Ru9Pt (P-6m2), at 3 GPa by SevenNet-l3i5 (machine-learned potential) -> volume 14.0 Å³ per atom
ordered Al0.75In0.25 (I4/mmm), under biaxial strain of -1% in the (001) plane by PBEsol (remark: doubtful: the k-mesh, or the interpolation on it, may be too coarse) -> volume 18.5 Å³ per atom
L12 Ni3Mn (Pm-3m) by PBEsol -> volume 10.8 Å³ per atom [lab value: volume = 11.60 Å³/atom (diffraction)]
BiSbSeTe2 (P21/m) by MACE-MPA-0+D3(BJ) (machine-learned potential) -> volume 31.1 Å³ per atom
MgCu2SiTe4 (I-4) by PBE -> volume 29.0 Å³ per atom
BiTaO4 (I41/amd), uniaxial strain ∥ [001]: -3% by PBEsol -> volume 15.5 Å³ per atom [lab value: unstrained BiTaO4 (Pnna): volume = 13.72 Å³/atom (diffraction)]
Al3P2As (P3m1), under biaxial strain of +1.5% in the (10-10) plane by PBEsol -> volume 21.7 Å³ per atom
Ti10NiAl4Sb (I422) by PBE -> volume 16.8 Å³ per atom
Ni2As2VO8 (P21/c) by PBE+U -> volume 12.2 Å³ per atom
Pb2ScTaO6 (P4/mmm) by SevenNet-0 (machine-learned potential) -> volume 13.8 Å³ per atom
PbSi3C4 (P3m1) by PET-OMat-S (machine-learned potential) -> volume 12.3 Å³ per atom
In2GaAs3 (P3m1) by PBE -> volume 27.7 Å³ per atom
MgCd4O5 (P63mc) by PBEsol -> volume 15.4 Å³ per atom
HfSiO4 (Pmmm), at p = 5 GPa by MACE-MPA-0 (machine-learned potential) -> volume 10.3 Å³ per atom [lab value: HfSiO4 (I41/amd) at ambient pressure: volume = 10.73 Å³/atom (diffraction)]
GaSn11 (Cm) by PET-MAD-S 1.6 (machine-learned potential) -> volume 26.7 Å³ per atom
Y2CoOsO7 (Imma) by PBE+U -> volume 12.1 Å³ per atom
ordered Ba0.5Sr0.5HfO3 (P4/mmm) by PBEsol -> volume 14.0 Å³ per atom
WZrS3Se (P3m1) by GFN1-xTB (tight binding) (remark: doubtful: it relaxed to a cell whose proportions differ from the given one's by over 8%) -> volume 19.6 Å³ per atom
rock-salt ScN (Fm-3m) by PBEsol -> volume 11.1 Å³ per atom [lab value: volume = 11.39 Å³/atom (diffraction)]
Na2SrGeS4 (I-42m), uniaxial strain ∥ [001]: +1.5% by r2SCAN -> volume 24.2 Å³ per atom [lab value: unstrained Na2SrGeS4 (R3c): volume = 23.15 Å³/atom (296 K, diffraction)]
Co4Cu (Cm), -2% uniaxial strain along [100] by PBEsol -> volume 10.5 Å³ per atom
ordered Ba0.5Ca0.5TiO3 (P4/mmm), uniaxial strain ∥ [001]: -2% by PET-OMAD-S (machine-learned potential) -> volume 11.8 Å³ per atom
EuGe2-type CaSi2, under biaxial strain of -1.5% in the (11-20) plane by LDA -> volume 19.9 Å³ per atom [lab value: unstrained CaSi2 (P-3m1): volume = 22.25 Å³/atom (diffraction)]
AgSn (P4/mmm) by CHGNet 0.3.0 (machine-learned potential) -> volume 22.5 Å³ per atom